First-principles data

We ran GGA-PBEsol on La2Pd3 (space group Immm, no. 71) and found that its frequency of the lowest Γ-point optical mode (negative values denote imaginary frequencies) is 53.77 cm⁻¹. When ZnInGa3 (space group Cm, no. 8) is calculated with r²SCAN, the ΔH_f is 0.05 eV per atom. When NaCl-type indium monotelluride (+3% shear, axes [001] and [110]) is calculated with r²SCAN (remark: without LO-TO splitting), the highest-frequency Γ mode without LO–TO splitting is 83 cm⁻¹. When PbSi5C2 (space group Amm2) is calculated with PET-OMAD-S (machine-learned potential), the bulk modulus is 96 GPa. We ran MACE-MPA-0 (machine-learned potential) on ordered Ta0.5Nb1.5Ru (space group Amm2, no. 38) and found that its isotropic shear modulus μ (Hill approximation) is 61.93 GPa, its Young's modulus (Voigt–Reuss–Hill average) is 171.1 GPa, its highest Γ-point phonon frequency of the simulation cell is 242.6 cm⁻¹, its mixing energy relative to Ta2Ru and Nb2Ru in the I4/mmm structure is -6.089 meV per atom, its isotropic Poisson ratio (VRH) is 0.381 and its longitudinal acoustic velocity (polycrystalline average) is 5.409 km s⁻¹. We ran r2SCAN-L on InAlN2 (space group R-3m) and found that its calculated E_g^dir is 2.539 eV. Experiment gives Al0.5In0.5N (alloy, wurtzite, P63mc) an optical gap of 2.56 eV (film, sputtered on sapphire, degenerate n-type 10^20-10^21 cm-3, Burstein-Moss shifted). When YAlCO (space group P63mc, no. 186) is calculated with GGA-PBEsol, the ΔH_f is -1.69 eV per atom. We ran r2SCAN+rVV10 on Hf2SnPtSe8 (space group P3m1, no. 156) and found that its mean atomic volume is 24.6 Å^3/atom. We ran optB88-vdW on Sn4SSeTe2 (space group R3m) (+1.2% biaxial strain in the (11-20) plane) and found that its calculated electronic band gap is 0.32 eV. We ran r²SCAN on La2ZrTaGe2 (space group Immm, no. 71) and found that its mean atomic volume is 24.5 Å^3/atom. When CuGeNS (space group P63mc, no. 186) is calculated with GGA-PBEsol, the frequency of the lowest Γ-point optical mode (negative values denote imaginary frequencies) is -179.7 cm⁻¹. When TiIr (space group P4/mmm) is calculated with GGA-PBEsol, the mean atomic volume is 14.6 Å^3/atom. In experiments on TiIr (P4/mmm), the volume is 15.21 Å³/atom (diffraction). When MgSnSe2 (space group R-3m, no. 166) is calculated with PET-OMAD-S (machine-learned potential), the ΔH_f is -0.82 eV per atom. When Cs2NaZnF6 (space group Fm-3m, no. 225) is calculated with HSE (remark: without LO-TO splitting), the highest-frequency Γ mode without LO–TO splitting is 395 cm⁻¹. When Ti2MoS5Se (space group Cm, no. 8) (same cell size and shape as W2MoS5Se) is calculated with rVV10 (remark: without LO-TO splitting), the highest-frequency Γ mode without LO–TO splitting is 390 cm⁻¹. We ran N12 on sodium bismuth sulfide (space group I41/amd, no. 141) (remark: without LO-TO splitting) and found that its highest-frequency Γ mode without LO–TO splitting is 229 cm⁻¹. When CaZnSn (space group C2/m, no. 12) is calculated with DFT-LDA, the near-Fermi-level density of states (DOS, window half-width ≈ 0.2 eV) is 0.376 states/eV per atom. We ran r²SCAN on FeCo3Cu2 (space group P2/m, no. 10) and found that its mean atomic volume is 11.3 Å^3/atom. We ran r2SCAN+SOC on ordered Sr0.5Ca1.5Li (space group P4mm, no. 99) and found that its near-Fermi-level density of states (DOS, window half-width ≈ 0.2 eV) is 0.955 states/eV per atom. When TiNbRu3Al (space group Amm2, no. 38) is calculated with BEEF-vdW, the mean atomic volume is 14.8 Å^3/atom. We ran r²SCAN on AlB2-type chromium diboride (+0.75% shear, axes [1-100] and [11-20]) (remark: without LO-TO splitting) and found that its highest-frequency Γ mode without LO–TO splitting is 890 cm⁻¹. We ran r²SCAN on Fe2PtPd (space group Cmmm, no. 65) and found that its bulk modulus is 198 GPa. We ran r²SCAN on AgZnVO4 (space group I-4, no. 82) (biaxially strained by +1.6% in the (100) plane, cell otherwise fixed) and found that its calculated E_g^dir is 2.659 eV. We ran HSE on CdMg3STe3 (space group R3m, no. 160) and found that its calculated electronic band gap is 2.47 eV. We ran r2SCAN+D3(BJ) on Zr2TaSe4Te2 (space group C2/m, no. 12) and found that its bulk modulus is 30 GPa. When Cd2Hg2Se3Te (space group P3m1, no. 156) is calculated with GGA-PBEsol, the calculated electronic band gap is 0.00 eV. We ran r²SCAN on InAl4As4Sb (space group Imm2, no. 44) and found that its lattice parameter a is 4.145 angstrom, its length of lattice vector b is 4.145 angstrom, its cell parameter along the c axis is 29.31 angstrom, its crystal density is 4.249 g/cm3 and its ⟨d_NN⟩ is 2.510 angstrom. We ran HSE06+D3(BJ) on P2S3 (space group Pmn21) and found that its calculated E_g^dir is 3.287 eV. When PbZnSnS3 (space group P3m1, no. 156) is calculated with PET-OMat-S (machine-learned potential) (remark: doubtful: it relaxed to a cell whose proportions differ from the given one's by over 8%), the frequency of the lowest Γ-point optical mode (negative values denote imaginary frequencies) is 20.91 cm⁻¹. When Ti2Ge3C5 (space group R3m, no. 160) (same cell size and shape as Ti2Si3C5) is calculated with PBEsol+DMFT, the maximum PM-phase persistent d-shell moment is 0.052 μB and the largest instantaneous d-shell magnetic moment is 1.477 μB. We ran r2SCAN+D3(BJ) on BaCaSn2O6 (space group Imm2, no. 44) and found that its frequency of the lowest Γ-point optical mode (negative values denote imaginary frequencies) is -84.87 cm⁻¹, its ε_∞ (isotropic average) is 4.141 and its mean long-wavelength refractive index is 2.035. We ran SCAN+rVV10 on InGa2P2Sb (space group Cm, no. 8) and found that its mean atomic volume is 24.3 Å^3/atom.